DFT results

| Compound | Symmetry | Case | Method | Remark | Result | expt. |
|---|---|---|---|---|---|---|
| tetragonal ZnV₂O₄ | - | Cd dopant on a vanadium site (Cd_{V}), 1 in 8 | HSE06 | not the ground state | substitution energy 4.6 eV | - |
| K2LiRhH6 | Fm-3m | - | PET-OMAD-S (machine-learned potential) | - | formation enthalpy -0.4 eV atom⁻¹ | - |
| HfZrTi₃N₅ | I4mm, no. 107 | neutral Ti vacancy (V_{Ti}) (site 1 of 3), 50-atom cell | HISS | - | density of states N(E) averaged over approximately EF ± 0.4 eV 0.278 states/eV per atom | - |
| BeZnS₂ | I4̄2d, no. 122 | - | PBEsol | - | Debye temperature ΘD from the average sound velocity 480.9 K | - |
| AcLaTl₂Te₃Se | Pm, no. 6 | - | HSE06 | - | cell volume per atom 38 Å³/atom | - |
| ilmenite-type magnesium metagermanate | R3̄, no. 148 | P dopant on an O site (P_{O}), 1 in 24 | PBEsol | - | computed ε(lowest unoccupied) − ε(highest occupied) 0.763 eV | - |
| Zr₃AlC₂ MAX phase | - | Pd dopant on an Al site (Pd_{Al}), 1 in 6 | PBEsol+DMFT | - | max. long-lived d moment (PM state) 0.000 μB; largest instantaneous d-shell magnetic moment 0.738 μB | - |
| rock salt zinc(II) oxide | Fm3̄m, no. 225 | Nb dopant on a Zn site (Nb_{Zn}), 1 in 16 | vdW-DF-cx | doubtful: it includes the strain energy of another functional's geometry | substitution energy 1.0 eV | - |
| Co₂CuAl₂ | R3̄m, no. 166 | neutral Cu vacancy (V_{Cu}), 35-atom cell, from the pure elements | SOGGA11 | doubtful: it includes the strain energy of another functional's geometry | defect formation energy 1.2 eV | - |
| LuPdPb | P6̄2m, no. 189 | - | r2SCAN | - | formation enthalpy -0.7 eV atom⁻¹ | - |
| ZrNiSi (112̄0) surface | P6₃mc, no. 186 | 6.0 Å film | r2SCAN | doubtful: it includes the strain energy of another functional's geometry | specific surface energy 2.3 J/m^2 | - |
| Sb₄SeTe₅ | R3m, no. 160 | Sn dopant on a Sb site (Sn_{Sb}) (site 2 of 4), 1 in 16 | rVV10 | - | computed ε(lowest unoccupied) − ε(highest occupied) 0.000 eV | - |
| Zr₂CoGa (100) surface | P2₁/m, no. 11 | 10.2 Å film | r²SCAN+rVV10 | - | density of states N(E) averaged over approximately EF ± 0.2 eV 0.568 states/eV per atom | - |
| barium monoaluminate (BaAl₂O₄) | C2, no. 5 | - | PBEsol | - | cell volume per atom 15 Å³/atom | BaAl2O4 (P6322): volume = 14.88 Å³/atom (diffraction) |
| fluorite plutonium(IV) oxide | - | neutral O vacancy (V_{O}), 24-atom cell | HSE06 | doubtful: the cells may be in different spin or electronic states, so their differences needn't come from the stated change | density of states N(E) averaged over approximately EF ± 0.4 eV 0.327 states/eV per atom | - |
| Hf₅NbRu₆ | Immm, no. 71 | - | PBEsol | - | formation enthalpy -0.7 eV atom⁻¹ | - |
| YCuPb | - | (10-10) film, about 8 Å thick, with Ag for the outermost Cu | HSE06 | - | density of states N(E) averaged over approximately EF ± 0.2 eV 0.462 states/eV per atom | - |
| BaSiTe₃ (010) surface | P1̄, no. 2 | 7.7 Å film | LDA | doubtful: it includes the strain energy of another functional's geometry | specific surface energy 0.3 J/m^2 | - |
| Nb₄SnSe₈ (001) surface | F4̄3m, no. 216 | 5.3 Å film | PET-OMAD-S (machine-learned potential) | - | specific surface energy 0.3 J/m^2 | - |
| Cd₂Zn₄S₃Te₃ | P3m1, no. 156 | Ag dopant on a Cd site (Ag_{Cd}) (next to 3 S and 1 Te), 1 in 8 | r2SCAN | - | a-axis lattice constant 4.150 Å; lattice constant c 20.73 Å; ⟨d⟩ from the doped site to its 4 NNs 2.582 Å; ΔV_atom/V_atom -0.586 % | - |
| BaPtIn₃ (100) surface | P4/nmm, no. 129 | 4.8 Å film | HSE12s | doubtful: it includes the strain energy of another functional's geometry | specific surface energy 0.7 J/m^2 | - |
| CaZnO2 | P3121 | - | EV93 | - | computed band gap 2.9 eV | - |
| Mg₂InBi (100) surface | Pmmn, no. 59 | 10.6 Å film | LDA | doubtful: it includes the strain energy of another functional's geometry | specific surface energy 0.4 J/m^2 | - |
| CdHg3ZnSe5 | Imm2 | (100) surface, 8.5 Å film | HISS | doubtful: it includes the strain energy of another functional's geometry | specific surface energy 0.2 J/m^2 | - |
| MgLa₂MnO₆ | R3̄, no. 148 | Ca dopant on a Mg site (Ca_{Mg}), 1 in 4 | SOGGA | - | computed largest spacing between adjacent energy levels near the Fermi level 1.697 eV; computed ε(lowest unoccupied) − ε(highest occupied) 1.697 eV | - |
| CdHg₂Zn₂Se₅ (010) surface | Imm2, no. 44 | 4.2 Å film | HSE06 | - | computed minimum vertical band gap 2.196 eV | - |
| Ni2Pd2CuAg | P-1 | - | LDA | - | net spin moment 0.2 Bohr magnetons per atom | - |
| CaZn₂Si₂ (100) surface | I4/mmm, no. 139 | 4.2 Å film | HSE06 | - | computed band gap 0.0 eV | - |
| Co₂MoSi₃ | R3m, no. 160 | - | PBEsol | - | formation enthalpy -0.5 eV atom⁻¹ | - |
| InAl₇As₈ | Pmm2, no. 25 | neutral As vacancy (V_{As}) (site 5 of 6), 32-atom cell, from the pure elements | PBEsol | - | defect formation energy 4.0 eV | - |
| IrPd₃Al₄ | R3, no. 146 | neutral Al vacancy (V_{Al}) (next to 6 Al, 1 Ir and 6 Pd), 32-atom cell | r2SCAN | - | mean outward relaxation of the nearest neighbours around the defect -0.025 Å; maximum host-atom displacement 0.063 Å | - |
| LiAlPb₂O₆ | R3, no. 146 | - | M06-2X | - | computed largest spacing between adjacent energy levels near the Fermi level 4.996 eV; computed ε(lowest unoccupied) − ε(highest occupied) 4.996 eV | - |